Computed values

We ran HSE06+D3(BJ) on monoclinic Al4 S3 Se3 (Cm) and found that its volume per atom is 20 Å^3/atom.

We ran rVV10 on monoclinic Mo1 S1 Se1 (Cm) (+0.75% biaxial strain parallel to (100)) and found that its volume per atom is 20 Å^3/atom.

When Mg6ZrSn (Amm2) is calculated with r²SCAN+rVV10, the volume per atom is 22 Å^3/atom.

We ran PET-OMAD-S (machine-learned potential) on rhombohedral B6P (boron subphosphide) (R-3m) and found that its volume per atom is 9 Å^3/atom.

When rhombohedral O8 P1 Sr3 V1 (R3m) (under an applied pressure of 10 GPa) is calculated with vdW-DF-cx, the volume per atom is 12 Å^3/atom.

We ran optB88-vdW on rhombohedral ZrSe2 (zirconium diselenide) (R-3m) (+1.5% biaxial strain parallel to (0001)) and found that its volume per atom is 27 Å^3/atom.

When tetragonal As2 Co1 Cu1 Pd2 (P-4m2) is calculated with r2SCAN, the volume per atom is 14 Å^3/atom.

We ran HISS on tetragonal Hf1 Si1 Zr1 (P4/nmm) and found that its volume per atom is 19 Å^3/atom.

When orthorhombic Co1 Hf2 N1 (Cmcm) (ε_[010] = -2.4%, uniaxial) is calculated with HSE06, the volume per atom is 14 Å^3/atom.

When CaF2 (Fm-3m) is measured, the volume is 13.58 Å³/atom (diffraction). We ran r2SCAN on α-calcium fluoride and found that its volume per atom is 13 Å^3/atom.

When tetragonal Ag1 Pd1 Si2 Sr1 (I-4m2) is calculated with PBEsol, the volume per atom is 19 Å^3/atom.

We ran PBEsol on CaBaSe2 (R-3m) and found that its volume per atom is 30 Å^3/atom.

We ran PET-MAD-S 1.6 (machine-learned potential) on Cu2ZnSiO4 (C2/m) and found that its volume per atom is 10 Å^3/atom.

When rhombohedral Cd4 S2 Se3 Zn1 (R3m) (+2% biaxial strain parallel to (0001)) is calculated with r²SCAN+rVV10, the volume per atom is 26 Å^3/atom.

When cubic Cs3 H1 O4 Te1 (P-43m) is calculated with B1WC, the volume per atom is 26 Å^3/atom.

We ran PBEsol on ZrTiPbN2 (Cmcm) and found that its volume per atom is 17 Å^3/atom.

As measured, Mo1 Ni3 (Pmmn) has a volume of 11.90 Å³/atom (diffraction). When cubic Mo1 Ni3 (Pm-3n) is calculated with PBEsol, the volume per atom is 12 Å^3/atom.

Experiment gives BaCu2S2 (Pnma) a volume of 19.67 Å³/atom (diffraction). When BaCu2S2 (P-3m1) is calculated with PET-OMAD-S (machine-learned potential), the volume per atom is 19 Å^3/atom.

We ran WC on tetragonal Cu2 Ge1 La1 Si1 (I4mm) and found that its volume per atom is 17 Å^3/atom.

When tetragonal Al1 In2 Ir3 (P4/mmm) is calculated with PET-OMAD-S (machine-learned potential), the volume per atom is 16 Å^3/atom.

When orthorhombic Ba1 Zn1 (Cmcm) is calculated with optB88-vdW, the volume per atom is 34 Å^3/atom.

When Si7C (Cm) is calculated with LDA, the volume per atom is 17 Å^3/atom.

We ran SevenNet-0 (machine-learned potential) on cubic Co3 N1 Pt1 (Pm-3m) (-2% biaxial strain parallel to (001)) and found that its volume per atom is 10 Å^3/atom.

When tetragonal Ag4 La1 Mg2 (I4/mmm) is calculated with r2SCAN, the volume per atom is 21 Å^3/atom.